Computed values

Compound & Space group & System & Theory & Calculated band gap [eV] & experiment \\
\hline
NaAgSe & Pnma & - & hybrid DFT (HSE06) & 0.8 & - \\
Sr3As10P4 & P21/c & start: r²SCAN & GW (G0W0@r2SCAN) & 2.0 & - \\
K4O(O2) & C2/m & - & hybrid DFT (HSE06) & 3.5 & - \\
BaAu2O4 & I41/a & - & DD-r2SCANH with spin-orbit coupling & 3.3 & - \\
Bi2ZnTe4 & C2 & - & hybrid DFT (HSE06) & 0.3 & - \\
delafossite copper(I) gallium oxide & - & - & hybrid DFT (HSE06) & 2.5 & band gap 2.55 eV (powder, optical absorption) \\
monoclinic CsTlTi₂O₅ & #8 & - & hybrid DFT (HSE06) & 4.2 & - \\
orthorhombic BaPdHfS₃ & #63 & - & hybrid DFT (HSE06) & 0.9 & - \\